## ZnCu₂O₂ [P4₁2₁2]
HSEsol results
magnetic moment: 0.00 μB per atom

## Ga₄Zn₂O₇F [R3m]
r2SCAN, for the best-conducting or the mean polarisation results
ħω at interband Im ε = 1 (best-conducting or mean polarization): 0.59 eV
first plasmon energy Ep (best-conducting or mean polarisation): 1.85 eV

## Ti₆LiC₅O₂ [R3m]
r²SCAN results
ρph(300 K) along the best-conducting direction (r2SCAN, SOC-corrected where applicable): 24.14 micro-ohm cm

## sodium cuprate(III) [Cmcm], temperature: 300
Boltzmann equation in PET-MAD, on a structure that the potential relaxed and DFT didn't results
Tr(κL)/3 at 300 K (BTE, ML interatomic potential): 12.51 W m-1 K-1
lattice thermal conductivity along the most conductive direction at 300 K from the Boltzmann transport equation with a machine-learned potential: 29.69 W m-1 K-1
min. principal κL (300 K, BTE, MLIP): 3.50 W m-1 K-1
max-to-min anisotropy ratio of the phonon thermal conductivity at 300 K from BTE calculations with a machine-learned force field: 8.49
average isotopically pure lattice thermal conductivity at 300 K (BTE, machine-learning potential): 12.60 W m-1 K-1
average phonon broadening relative to mode frequency at 300 K from the BTE with a machine-learning force field: 2.38 %

## hexagonal molybdenum ditelluride
vdW-DF-cx results
volume per atom: 24.7 Å³/atom
observed: volume 24.96 Å³/atom (diffraction)

## TiCa₂S₄ [Pbam], carriers: electrons
HSE06 results
minimum eigenvalue of the electron effective mass tensor at the HSE06 level: 0.37 m_0
effective mass m* of electrons along the axis of largest mass from the HSE06 hybrid functional: 14.61 m_0
assured HSE06 electron DOS effective mass: 1.94 m_0
n-type Fermi surface complexity factor Nv*K* from HSE06: 2.9
assured Fermi surface complexity factor for electrons from HSE06: 2.9
min[E_CB2(k) − E_CB1(k)] for k near the CBM (HSE06): 0.00 eV

## InAuLi [P6₃/mmc]
r²SCAN results
formation energy: -0.49 eV atom⁻¹

## AuMnTlO₅ [Pbam]
r2SCAN+U results
B0: 115 GPa